Benchmark for Pt7Zn12 (Pbam)

Volume. In the lab it is 14.51 Å³/atom (diffraction). Calculations give 14.63 Å³/atom with r2SCAN.